{"compound": "GaAlAs2", "space_group": "P3m1", "method": "PBE", "theoretical smallest direct gap [eV]": 0.590}
{"compound": "Ge5Si9", "space_group": "R3m, no. 160", "system": "uniaxial [0001] strain of +1.5%", "method": "PBE", "theoretical smallest direct gap [eV]": 0.832}
{"compound": "RbCl", "space_group": "Pm-3m", "system": "-2.4% biaxial strain in the (110) plane", "experimental value": "unstrained RbCl (NaCl structure, Fm-3m): band gap = 8.35 eV", "method": "RPBE", "theoretical smallest direct gap [eV]": 4.731}
{"compound": "ordered InTe0.75S0.25", "space_group": "Cmmm, no. 65", "system": "(001) in-plane biaxial strain of +1.6%, no out-of-plane cell relaxation", "method": "HSE06@PBE", "theoretical smallest direct gap [eV]": 0.659}
{"compound": "B-Ta2O5", "space_group": "C2/c, no. 15", "system": "(010) biaxial strain, ε = +1.5%", "experimental value": "unstrained Ta2O5 (Amm2): band gap = 4.0 eV (powder, diffuse reflectance)", "method": "HSE06@PBE", "theoretical smallest direct gap [eV]": 5.080}
{"compound": "CdZn2O3", "space_group": "P63mc, no. 186", "system": "fixed MgZn2O3 cell", "method": "PBE", "theoretical smallest direct gap [eV]": 0.156}
{"compound": "Cd3In2GeO8", "space_group": "Cm, no. 8", "method": "HSE06@PBE", "theoretical smallest direct gap [eV]": 1.946}
{"compound": "ordered CdS0.25Se0.75", "space_group": "P3m1, no. 156", "method": "PBE0@PBE", "theoretical smallest direct gap [eV]": 2.183}
{"compound": "magnesite (MgCO3)", "space_group": "R-3c", "method": "PBEsol", "theoretical smallest direct gap [eV]": 5.642}
{"compound": "K4ZnP2", "space_group": "R-3m, no. 166", "system": "(0001) biaxial strain, ε = +4.5%", "method": "B3LYP", "theoretical smallest direct gap [eV]": 2.004}
{"compound": "BN", "system": "two-dimensional crystal, uniaxial Δa/a0 = +2.4% at fixed transverse dimensions, with a the shortest lattice vector", "method": "r²SCAN", "theoretical smallest direct gap [eV]": 5.278}
{"compound": "wurtzite GaN", "space_group": "P63mc, no. 186", "system": "fixed AlN cell", "experimental value": "unstrained GaN (hexagonal, P63mc): band gap = 3.4 eV", "method": "r²SCAN", "theoretical smallest direct gap [eV]": 2.975}
{"compound": "Rb8SnGeS8", "space_group": "F-43m, no. 216", "method": "PBEsol", "theoretical smallest direct gap [eV]": 2.037}
{"compound": "In5GaTe2Se4", "space_group": "P3m1, no. 156", "system": "ε = +1.5% along [11-20], all other strain components zero", "method": "PBE+D3", "remark": "doubtful: the gap is so narrow that the bands may be crossed or inverted", "theoretical smallest direct gap [eV]": 0.172}
{"compound": "fluorite CdF2", "space_group": "Fm-3m", "system": "on the lattice of CaF2", "experimental value": "unstrained CdF2 (Fm-3m): smallest direct gap = 8.4 eV", "method": "PBE", "theoretical smallest direct gap [eV]": 3.432}
{"compound": "SnC", "space_group": "P63mc", "system": "+3% biaxial strain in the (0001) plane", "method": "r²SCAN", "theoretical smallest direct gap [eV]": 0.678}